Calculated properties

r²SCAN+rVV10 predicts that AgIrS$_{2}$ in #166 has a bulk modulus of 113 GPa.
Slack's formula on r²SCAN+rVV10's elastic constants predicts that InMo$_{3}$Te$_{3}$ in #176 (remark: metallic, and in good metals electrons carry most of the heat; the lattice part leaves out scattering by electrons, so may be too high) has a lattice thermal conductivity at 300 K by Slack's formula of 2.0 W/(m K).
r²SCAN+rVV10 predicts that Ba$_{8}$Bi$_{4}$O$_{3}$ in #139 has a formation energy of -1.79 eV per atom.
r²SCAN+rVV10 gives the (11$\bar{2}$) surface plane of Sr$_{2}$Pd$_{2}$Sb in #15 a surface energy of 0.93 J/m².
r²SCAN predicts that ZrRuP in #62 has a volume of 15.3 Å³ per atom.
r²SCAN gives the (10-10) surface of Mg3Au2Zn in P-3m1 a work function of 3.84 eV.
HSE06+D3 predicts that gamma-CuBr has a volume of 22.2 Å³ per atom. In the lab, it shows a volume of 23.03 Å³/atom (diffraction).
r²SCAN+rVV10 gives the (214) surface plane of Sc$_{4}$AuGa$_{3}$ in #123 a surface energy of 1.51 J/m².
r²SCAN gives BaCuScS$_{3}$ in #63 a density of 4.43 g/cm³, an energy above competing phases of -75 meV/atom and a cohesive energy of 5.03 eV/atom.
r²SCAN predicts that Nb3Sb in Pm-3n has a net magnetic moment of 0.00 μB per atom.
r²SCAN gives Y$_{2}$Ni$_{12}$P$_{7}$ in #174 a bulk modulus of 185 GPa.
r²SCAN+U predicts that Ca$_{8}$HoCr$_{7}$F$_{40}$ in #2 has a volume of 14.5 Å³ per atom.
r²SCAN predicts that FeNiAs4 in P2/m has a largest atomic moment of 0.98 μB, a magnetisation of 0.00 T, a size of the spin polarisation at Fermi level of 0.00 % and a lead of parallel spins over the best other order of -6 meV per magnetic atom.
r²SCAN+rVV10 gives CuGa$_{2}$Te$_{4}$ in #82 a net magnetic moment of 0.00 μB per atom.
r²SCAN predicts that Ca2IrSi in R3m has a formation energy of -0.68 eV per atom.
r²SCAN predicts that the (113) surface of TmPd6Bi in P4/mmm has a work function of 4.27 eV.